Computed values

| Formula | Space group | Case | Method | Remark | Result | experiment |
|---|---|---|---|---|---|---|
| Ca1 O6 Si1 Te1 | #149 | temperature: 300, grain: 20, mass of: Ca, mass: 137.3 | Boltzmann equation in r²SCAN, with Ca's mass set to 137.3 | - | direction-averaged κL (20 nm grains, 300 K, r²SCAN phonon BTE, one element's mass changed) 4.17 W/(m·K) | - |
| rock-salt tantalum carbide | #225 | - | r²SCAN, from the Fermi surface | - | average plasma frequency 8.48 eV | plasma energy = 7.9 eV (fit to optical phase data) |
| Ba3 C3 Ir1 N3 | #176 | (0001) face | r²SCAN | - | surface energy σ 0.60 J/m² | - |
| TiFeSb (titanium iron antimonide) | #216 | - | vdW-DF-cx | - | magnetization M 0.32 μB per atom | - |
| Rb₃LaF₆ (rubidium lanthanum fluoride) | #14 | - | r²SCAN | - | volume per atom 22.3 Å³ per atom | - |
| Cs2GeF6 | Fm-3m | (111) surface | r²SCAN | - | surface energy σ 0.12 J/m² | - |
| ScTiGe₄ (scandium titanium germanide) | #38 | - | r²SCAN | - | magnetization M 0.00 μB per atom | - |
| ordered NbW₀.₅Mo₀.₅ | #225 | - | r²SCAN | - | width of the photon-energy range with indefinite permittivity 0.00 eV; CIELAB chroma C*ab 2; CIE 1976 lightness (L*) 78.6; CIE a* 2; b* (yellowness/blueness) -1; minimum plasma energy over polarizations 8.17 eV | - |
| O6 P1 Sr1 V1 | #14 | - | r²SCAN | - | calculated density 3.86 g/cc; ΔE vs. competing phases -11 meV/atom; cohesive energy Ec 5.81 eV per atom | - |
| Zn3MoN4 | Pmn21 | - | r²SCAN+rVV10 | - | volume per atom 12.0 Å³ per atom | volume = 12.33 Å³/atom (295 K, diffraction) |
| V₃WAl₂C₂ (vanadium tungsten aluminum carbide) | #156 | - | r²SCAN | - | calculated density 7.06 g/cc; ΔE vs. competing phases 45 meV/atom; cohesive energy Ec 6.01 eV per atom; DOS at EF 0.53 per eV per atom | - |
| Ca₄Ta₂O₉ (calcium tantalum oxide) | #165 | - | r²SCANh | without LO-TO splitting | top zone-centre optical mode 788 cm⁻¹ | - |
| Y2SiTe | R-3m | temperature: 300, mass of: Si, mass: 73.0 | Boltzmann equation in r²SCAN, with Si's mass set to 73 | without scattering by electrons; metallic, and in good metals electrons carry most of the heat; the lattice part leaves out scattering by electrons, so may be too high | average lattice thermal conductivity at 300 K (BTE, r2SCAN) with the atomic mass of one element changed 13.07 W/(m·K); maximum directional κL at 300 K from the r2SCAN phonon Boltzmann transport equation with one element's mass modified 13.19 W/(m·K); r2SCAN BTE phonon thermal conductivity κph in the direction of poorest heat conduction at 300 K, with one element assigned a different mass 13.02 W/(m·K); κ_lat anisotropy ratio (max/min) at 300 K from the r2SCAN phonon BTE with mass substitution on a single element 1.01; r2SCAN BTE isotope-pure κph at T = 300 K, averaged over directions, with one element assigned a different mass 13.70 W/(m·K); a-axis lattice thermal conductivity κ_lat at 300 K with mass substitution on one element (r2SCAN, phonon BTE) 13.02 W/(m·K) | - |
| Al2 Ge1 Te1 | #122 | - | derived from AMSET without the carriers' screening of phonons (r²SCAN's bands fitted to HSE06's, with spin-orbit coupling), and from the phonons' Boltzmann equation (r²SCAN) | - | dimensionless figure of merit at 600 K, optimised over electron concentration, with the phonon thermal conductivity scaled from 300 K 0.16 | - |
| CrMnB₃ (chromium manganese boride) | #63 | - | r²SCAN | - | bulk modulus B0 188 GPa | - |
| Zn3CrN4 | Pmn21 | (110) surface, no spin | r²SCAN | - | surface energy σ 1.09 J/m² | - |
| As1 In1 Se1 Zn1 | #160 | - | r²SCAN+rVV10 | - | highest principal lattice thermal conductivity (LTC) at 300 K from an r2SCAN phonon BTE calculation 10.63 W/(m·K) | - |
| Rb3Au3As2 | R-3m | - | a thermal average over PBEsol's bands (fitted to HSE06's, with spin-orbit coupling) | - | valence-band conductivity effective mass based on HSE06 bands 0.811 mₑ | - |
| Ho₅Pt₂Te₂ (holmium platinum telluride) | #63 | temperature: 300 | r²SCAN | - | Γ_4ph/Γ_total of heat-carrying phonons (r2SCAN, 300 K) 9.6 %; phonon mean free path at 50% cumulative lattice thermal conductivity at 300 K (BTE, r2SCAN) 8.5 nm | - |
| ordered Mg₀.₅Cd₀.₅Se | #115 | - | a calculation of effective masses (r²SCAN on HSE06's structure, without spin-orbit coupling) | - | separation ΔE between the top valence band and the next lower band at the hole band edge 0.00 eV | - |
| Cu2 Mg1 S1 Se3 Si1 | #8 | - | derived from AMSET without the carriers' screening of phonons (r²SCAN's bands fitted to HSE06's, with spin-orbit coupling), and from the phonons' Boltzmann equation (r²SCAN) | - | dimensionless figure of merit at 600 K, optimised over electron concentration, with the phonon thermal conductivity scaled from 300 K 0.144 | - |
| Li1 O6 Ta1 Te1 | #163 | - | HSE | - | calculated smallest direct gap 4.15 eV; calculated Eg^SOC 4.02 eV | - |
| CdSn₂As₂ (cadmium tin arsenide) | #141 | - | r²SCAN+rVV10 | - | width of the photon-energy range with indefinite permittivity 0.00 eV; CIELAB chroma C*ab 6; CIE 1976 lightness (L*) 65; CIE a* 2; b* (yellowness/blueness) -6; minimum plasma energy over polarizations 1.35 eV | - |
| Li₂SrZn₂Si₂ (lithium strontium zinc silicide) | #166 | - | r²SCAN | - | magnetization M 0.00 μB per atom | - |